Within PET-MAD-S 1.6 (machine-learned potential), ScIn3N4 (space group P3m1, no. 156) ((0001) plane strained biaxially by -1.6%) is found to have a volume of 15.0 Å³/atom.
NaMgAs (space group P4/nmm) (-2.25% biaxial strain in the (001) plane) was studied in optB86b-vdW, where its volume equals 22.1 Å³/atom. In the lab, unstrained NaMgAs (P4/nmm) shows a volume of 23.18 Å³/atom (diffraction).
L12 Pt3Zn (space group Pm-3m) was studied in rVV10, where its volume equals 15.6 Å³/atom. In experiments on it, the volume is 14.75 Å³/atom (diffraction).
Within DFT (PBEsol), nickelous oxide (space group R-3m, no. 166) ((11-20) plane strained biaxially by -1.2%) is found to have a volume of 8.6 Å³/atom. When unstrained NiO (Fm-3m) is measured, the volume is 9.08 Å³/atom (diffraction).
Co10Pd5Ni (space group Pm, no. 6) (-1% axial strain in the [001] direction) was studied in EAM (force field), where its volume equals 12.4 Å³/atom.
Within RPBE, In2GaAlSe6 (space group R3) is found to have a volume of 25.3 Å³/atom.
Al2PAs (space group R3m, no. 160) (+3% axial strain in the [0001] direction) was studied in r2SCAN meta-GGA, where its volume equals 22.1 Å³/atom.
NbRuCoAl (space group P4mm) (+2% uniaxial strain along [001]) was studied in SevenNet-0 (machine-learned potential) (remark: doubtful: it relaxed to a cell whose proportions differ from the given one's by over 8%), where its volume equals 13.9 Å³/atom.
Within PET-OMat-S+D3(BJ) (machine-learned potential), LiCaSb (space group P4/nmm, no. 129) ((001) plane strained biaxially by +1%) is found to have a volume of 23.9 Å³/atom.
Sc2InAl2N5 (space group R-3m, no. 166) was studied in DFT (PBE), where its volume equals 10.6 Å³/atom.
Within DFT-LDA, HfTiO4 (space group I41md) (at 15 GPa) is found to have a volume of 10.5 Å³/atom.
Within DFT (PBEsol), Hf3NbN4 (space group C2/m) is found to have a volume of 11.2 Å³/atom.
B2NP (space group P-6m2, no. 187) was studied in PBE+D2, where its volume equals 11.7 Å³/atom.
Within DFT (PBE), Mg3Y2As4 (space group P-43m) (+0.75% biaxial strain in the (001) plane) is found to have a volume of 29.6 Å³/atom.
Within MACE-MPA-0+D3(BJ) (machine-learned potential), wurtzite magnesium telluride ((0001) plane strained biaxially by +1.5%) is found to have a volume of 33.6 Å³/atom. In the lab, unstrained MgTe (P63mc) shows a volume of 33.00 Å³/atom (diffraction).
zirconium silicon sulfide (space group P4/nmm, no. 129) (+1.6% axial strain in the [100] direction) was studied in r2SCAN meta-GGA, where its volume equals 17.2 Å³/atom. Experiment gives unstrained ZrSiS (P4/nmm) a volume of 16.86 Å³/atom (diffraction).